Task: estimate the DFT-PBEsol result for orthorhombic Ti₂IrGe₅ (C222).
Answer: volume 15.2 Å³ per atom

Q: What does HSE12s give for rhombohedral ordered Ba₀.₅Sr₀.₅F (R3̄m) (+3% biaxial strain parallel to (0001))?
A: The volume is 29.5 Å³ per atom.

Task: estimate the optB88-vdW result for cubic CoSn₂ (Fm3̄m) (-0.5% biaxial strain parallel to (001)).
Answer: volume 20.8 Å³ per atom
As measured, unstrained CoSn2 (I4/mcm) has a volume of 18.42 Å³/atom (diffraction).

Task: estimate the MS0 result for ZrNbSn (I4/mmm).
Answer: volume 20.9 Å³ per atom

Q: What does DFT-PBEsol give for tetragonal YNiHgSi₂ (I4̄m2)?
A: The volume is 16.9 Å³ per atom.

Q: What does DFT-PBEsol give for InGaO3 (R3c) (-0.75% biaxial strain in the (0001) plane)?
A: The volume is 10.9 Å³ per atom.
Experiment gives unstrained InGaO3 (P63/mmc) a volume of 11.42 Å³/atom (diffraction).

Q: What does optB88-vdW give for spinel Mg₂SiO₄ (-2.4% biaxial strain parallel to (001))?
A: The volume is 9.3 Å³ per atom.
As measured, unstrained Mg2SiO4 (Fd-3m) has a volume of 9.36 Å³/atom (diffraction).

Task: estimate the PET-OMAD-S (machine-learned potential) result for tetragonal MgCu₄P₂ (P4₂/mnm).
Answer: volume 13.3 Å³ per atom

Q: What does DFT-r2SCAN give for tetragonal ordered Sn₀.₁₂₅Si₀.₈₇₅ (I4̄2m) (under 2 GPa pressure)?
A: The volume is 21.2 Å³ per atom.

Q: What does BEEF-vdW give for RbHS (Cmcm) (-1% biaxial strain in the (001) plane)?
A: The volume is 27.6 Å³ per atom.

Q: What does PET-OMAD-S+D3(BJ) (machine-learned potential) give for tetragonal ordered MgTe₀.₅Se₀.₅ (P4/nmm) ((4+4) SL)?
A: The volume is 22.1 Å³ per atom.

Task: estimate the PET-OMat-S (machine-learned potential) result for orthorhombic V₄Pd (Fmmm).
Answer: volume 13.9 Å³ per atom

Q: What does rVV10+SOC give for trigonal Zr₃S₂Se₄ (P3̄m1) (+1% biaxial strain parallel to (0001))?
A: The volume is 25.4 Å³ per atom.

Task: estimate the DFT-r2SCAN result for hexagonal BaCdCu (P6̄m2).
Answer: volume 29.4 Å³ per atom

Q: What does SevenNet-l3i5 (machine-learned potential) give for rhombohedral CaCoPH (R3̄m)?
A: The volume is 14.9 Å³ per atom.

Task: estimate the DFT-HSE06 result for tetragonal Au₅Ni (P4/mmm).
Answer: volume 16.3 Å³ per atom